Calculations on C2N2TaTi3 (space group P3m1, No. 156) with rev-vdW-DF2 yield a calculated band gap Eg of 0.00 eV.
With HSE03, we obtain for ReTa4 (space group R-3m, No. 166) a calculated band gap Eg of 0.00 eV.
With PBEsol, we obtain for Cl2Fe2OS2Sr2 (space group I4/mmm, No. 139) (-2% uniaxial strain along [001]) a calculated band gap Eg of 0.00 eV.
With HSE06, we obtain for GeS4Sn (space group P2_1, No. 4) a calculated band gap Eg of 2.90 eV.
With HSE06, we obtain for InV3 (space group P4/mmm, No. 123) a calculated band gap Eg of 0.00 eV. In experiments on InV3 (A15, Pm-3n), the band gap is 0 eV (a metal, no gap).
Calculations on Nb2S8TaW (space group P3m1, No. 156) with HSE06+D3(BJ) yield a calculated band gap Eg of 0.00 eV.
With r2SCAN+rVV10, we obtain for HfRh2Ni (space group P4/mmm) a calculated band gap Eg of 0.00 eV.
Calculations on Ruddlesden-Popper Ba2SnO4 (space group I4/mmm) (+0.5% uniaxial strain along [001]) with GW (G₀W₀@HSE06) yield a calculated band gap Eg of 5.08 eV.
Calculations on O12WY6 (space group R-3, No. 148) with HSE06 yield a calculated band gap Eg of 4.70 eV.
Calculations on BrCs3F2 (space group P-3m1, No. 164) (-3% biaxial strain in the (10-10) plane) with LDA yield a calculated band gap Eg of 3.90 eV.
Calculations on SnSrTe2 (space group R-3m, No. 166) with HSEsol yield a calculated band gap Eg of 1.59 eV.
With LDA (VWN), we obtain for B3N2P (space group I-4m2, No. 119) (-1.5% biaxial strain in the (110) plane) a calculated band gap Eg of 1.13 eV.
With HSE06, we obtain for InNi5 (space group P-62m, No. 189) (on the lattice of Cu5In) (remark: doubtful: the cell isn't fully relaxed) a calculated band gap Eg of 0.00 eV.
Calculations on ZrTiCu2Si4 (space group P4mm) with LDA yield a calculated band gap Eg of 0.00 eV.
With HISS, we obtain for Th3Te3H3IBr2 (space group Cm) (on the lattice of Th3Se3H3IBr2) a calculated band gap Eg of 2.71 eV.
Calculations on CdMgS4Zn2 (space group I-42m, No. 121) (+0.75% uniaxial strain along [110]) with LDA yield a calculated band gap Eg of 1.83 eV.
Calculations on Au3Ga3SSe5 (space group Cm, No. 8) with r2SCAN yield a calculated band gap Eg of 0.00 eV.
Calculations on AgAlO2 (space group P6_3/mmc, No. 194) with TASK yield a calculated band gap Eg of 2.39 eV. In the lab, AgAlO2 (Pna21) shows an optical gap of 2.95 eV (at an unstated temperature, on a powder).
With HSE06, we obtain for anatase HfO2 (+1% uniaxial strain along [001]) a calculated band gap Eg of 6.16 eV. In experiments on unstrained HfO2 (monoclinic, P21/c), the band gap is 6.0 eV (approximate).
With HSE06, we obtain for Bi2FO4Tl (space group C2/m, No. 12) a calculated band gap Eg of 2.63 eV.
With LDA, we obtain for AlNbPtRu (space group I-4m2, No. 119) a calculated band gap Eg of 0.00 eV.
Calculations on GaScY (space group P4/nmm, No. 129) with LDA yield a calculated band gap Eg of 0.00 eV.
Calculations on BaSrCa2O2Te2 (space group P3m1) with MN12-SX yield a calculated band gap Eg of 2.28 eV.
Calculations on SrLa2Se3 (space group P-3m1) with HSE06 yield a calculated band gap Eg of 0.00 eV.
With r2SCAN0, we obtain for Be2SSe (space group P-4m2, No. 115) (-1.6% uniaxial strain along [110]) a calculated band gap Eg of 4.27 eV.
Calculations on GaLaMgZn2 (space group I-4m2, No. 119) with HISS yield a calculated band gap Eg of 0.00 eV.
Calculations on InN6Sc2Y3 (space group C2/m, No. 12) with HSE06 yield a calculated band gap Eg of 1.67 eV.
With HSE06, we obtain for Na2P2Th (space group P-3m1, No. 164) (+3% uniaxial strain along [0001]) a calculated band gap Eg of 1.94 eV.
Calculations on TaW5 (space group Cmmm, No. 65) (-2.4% uniaxial strain along [001]) with HSE06 yield a calculated band gap Eg of 0.00 eV.
Calculations on AuC2Ca (space group Amm2, No. 38) with rev-vdW-DF2 yield a calculated band gap Eg of 0.00 eV.
Calculations on Ag2AuTlTiS4 (space group P-42m) with GW (G₀W₀@r2SCAN) yield a calculated band gap Eg of 2.29 eV.
With HSE06, we obtain for Hf2MoCu (space group Fm-3m) (on the lattice of Hf2MoPd) a calculated band gap Eg of 0.00 eV.